Formula	Symmetry	System	Method	Remark	Result	expt.
monoclinic BiS2Sc	C2/c	under uniaxial strain of -1.6% in the [010] direction	r²SCAN	-	lowest optical phonon frequency at Γ (imaginary shown as negative) 12.44 cm^-1	-
BeInAlSe4	I-4	-	r²SCAN	-	formation enthalpy -0.88 eV atom⁻¹	-
orthorhombic AsIn3PSb	C2221	-	HSE	-	calculated VBM–CBM gap 0.53 eV	-
rhombohedral CdO6PbY2	R3	-	SevenNet-l3i5 (machine-learned potential)	-	elastic tensor component C44 43.47 GPa; VRH Poisson's ratio 0.338; polycrystalline longitudinal sound velocity 5.199 km/s; polycrystalline shear wave velocity 2.574 km/s; Debye temperature Θ_D from the average sound velocity 349.6 K	-
rhombohedral strontium zirconate (SrZrO3)	R-3	-	GGA-PBEsol	-	atomic volume 14.7 Å³ per atom	SrZrO3 (Pnma): volume = 13.79 Å³/atom (diffraction)
tetragonal AlB3N4	P-4m2	under uniaxial strain of +1.5% in the [110] direction	WC	-	strain energy 2.236 meV per atom; uniaxial tensile stress (negative in compression) 7.080 GPa	-
tetragonal RuW	P42/mmc	-	r²SCAN	-	atomic volume 15.0 Å³ per atom	-
tetragonal CaGa2PdZn	I-4m2	-	r²SCAN	-	density of states within about 0.2 eV of the Fermi energy 0.442 states/eV per atom; polarization-averaged intraband plasma energy 6.248 eV; intraband plasma frequency ω_p (E ∥ ab) 6.204 eV; ħω_p,c 6.335 eV; orientationally averaged ρλ figure of merit 10.48 10⁻¹⁶ Ω m²; (ρλ)_ab 10.05 10⁻¹⁶ Ω m²	-
α-Al4C4Si	-	ε_biax = +1.5% in the (0001) plane	LDA	-	calculated E_g^dir 1.777 eV	unstrained Al4C4Si (hexagonal wurtzite-type Al4C4Si, P63mc): smallest direct gap = 3.2 eV (phase modulated spectroscopic ellipsometry)
tetragonal CuLa3N3	P4/mmm	-	vdW-DF	-	calculated VBM–CBM gap 0.00 eV	-
tetragonal GaKS4Sn	I-4	ε_biax = +1.5% in the (001) plane	GGA-PBEsol	without LO-TO splitting	ω_max(Γ) 359 cm^-1	-
rhombohedral lithium aluminate (LiAlO2)	R-3m	-	rigid-ion Morse (force field)	-	atomic volume 10.0 Å³ per atom	LiAlO2 (P41212): volume = 10.52 Å³/atom (diffraction)
monoclinic HgPb2S6Sn3	C2/m	-	SevenNet-l3i5 (machine-learned potential)	-	atomic volume 26.9 Å³ per atom	-
LaNiGa	P-6m2	-	optB86b-vdW	-	atomic volume 21.0 Å³ per atom	LaNiGa (P21/c): volume = 20.64 Å³/atom (diffraction)
monoclinic CdK2STe3Th	Pm	-	HSE	doubtful: it includes the strain energy of another functional's geometry	formation enthalpy -1.24 eV atom⁻¹	-
indium nitride (InN)	-	sheared by +3.6% between the [1-100] and [11-20] axes	HSE	-	calculated E_g^dir 0.607 eV	unstrained InN (wurtzite, P63mc): band gap = 0.69 eV (0 K)
Sc2PBi	P63/mmc	+1.5% biaxial strain in the (11-20) plane, other dimensions held	HSE	without LO-TO splitting	ω_max(Γ) 283 cm^-1	-
orthorhombic CdMg2Te4Zn	Pmm2	sheared by +2.25% between the [010] and [100] axes	GGA-PBEsol	-	strain energy 0.435 meV per atom; σ_shear 0.193 GPa	-
ZnAlSbS	R3m	-	GGA-PBEsol	without LO-TO splitting	ω_max(Γ) 407 cm^-1	-
rock-salt cadmium selenide	-	ε_biax = +1% in the (001) plane	MN15-L	-	calculated E_g^dir 1.918 eV	unstrained CdSe (wurtzite, P63mc): band gap = 1.75 eV (298 K)
tetragonal PbYZr	P4/nmm	-	GGA-PBEsol	-	formation enthalpy -0.49 eV atom⁻¹	-
cubic Cu4HfW	F-43m	lattice fixed to that of HfWZn4	HSE	-	calculated VBM–CBM gap 0.00 eV	-
monoclinic AgGa3In2S4Se4	P2	-	r²SCAN	-	formation enthalpy -0.68 eV atom⁻¹	-
tetragonal AuBa4C2NaO10	I-42m	pressure: 12 GPa	HSE	-	atomic volume 13.4 Å³ per atom	-
orthorhombic palladium diantimonide (PdSb2)	Pnnm	-	GGA-PBEsol	-	atomic volume 23.4 Å³ per atom	PdSb2 (Pa-3): volume = 22.51 Å³/atom (diffraction)
MgAu2Al	Fm-3m	-	EAM (force field)	-	atomic volume 18.3 Å³ per atom	-
monoclinic F8HgSb2	C2/m	-	GGA-PBEsol	-	average electron effective mass 1.60 m₀	-
tetragonal Ge3Se8Sn	P-4	-	evGW0@r2SCAN	-	calculated E_g^dir 2.607 eV	-
orthorhombic BaMg2S3	Immm	-	GGA-PBEsol	-	hole effective mass (harmonic mean over directions) 0.486 m₀; polycrystalline shear modulus in the Voigt-Reuss-Hill approximation 32.52 GPa; Hill-averaged Young's modulus 82.34 GPa; VRH Poisson's ratio 0.266; polycrystalline longitudinal sound velocity 5.423 km/s	-
tetradymite-type Bi2Te2Se	R-3m	-3% uniaxial strain along [1-100]	r2SCAN+D3(BJ)-ATM	-	atomic volume 32.8 Å³ per atom	-
Li2BaTiO4	I-42m	-	RPA@r2SCAN	-	formation enthalpy -2.84 eV atom⁻¹	-
rhombohedral Hg3STe3Zn	R3m	-	LDA	-	formation enthalpy -0.21 eV atom⁻¹	-